Calculated properties

formula & space group & system & lab value & functional & result \\
\hline
ordered ZnS0.5Te0.5 & #160 & biaxial ε∥ = +2.25%, (0001) plane & - & GGA-PBE & average volume per atom 25.2 Å3/atom \\
titanium nitride (TiN) & - & uniaxial strain ∥ [001]: +2.4% & unstrained TiN (rock-salt, Fm-3m): resistivity 25 μΩ cm & r2SCAN meta-GGA & ρ(300 K) 19.2 μΩ-cm \\
BN & #187 & - & optical gap 6.04 eV (deep-UV cryogenic micro-photoluminescence of the exciton) & HSE06@PBE & calculated bandgap energy 5.63 eV \\
AlB2-type ZrB2 & - & - & volume 10.18 Å³/atom (diffraction) & PET-OMat-S (machine-learned potential) & average volume per atom 10.3 Å3/atom \\
Li-Mg-Pd-Sn compound LiMgPdSn & #216 & - & - & GGA-PBEsol & C44 69.82 GPa; ν (Hill average) 0.286; longitudinal sound velocity vl (polycrystalline) 4.657 km s⁻¹; isotropic aggregate VS 2.549 km s⁻¹; Debye temperature from elastic constants 331.7 K \\
GaAl2P2As & #119 & - & - & GGA-PBE & C13 55.10 GPa; C33 117.5 GPa; C44 56.84 GPa; ν (Hill average) 0.253; calculated Vickers hardness (empirical relation) 6.776 GPa; longitudinal sound velocity vl (polycrystalline) 6.425 km s⁻¹ \\
ZnO & F-43m & at 3 GPa & ZnO (zinc blende, F-43m) at ambient pressure: band gap 3.27 eV & GGA-PBEsol & calculated lowest direct band-gap energy E_dir 0.642 eV \\
half-Heusler TiCoSb & #216 & biaxial ε∥ = +2.4%, (001) plane & unstrained TiCoSb (F-43m): thermal conductivity 19 W/(m K) (polycrystal, 295 K), thermal conductivity 12 W/(m K) (300 K) & GGA-PBEsol & lowest zone-center optical phonon frequency (negative if imaginary) 213.4 1/cm; average high-frequency dielectric constant 20.47; lattice thermal conductivity at room temperature, averaged over x, y and z 19.50 W/mK; in-plane (⊥ c) lattice thermal conductivity at room temperature 18.55 W/mK; c-axis κ_lat at room temperature 21.39 W/mK; average κL at room temperature (isotopically pure) 20.02 W/mK \\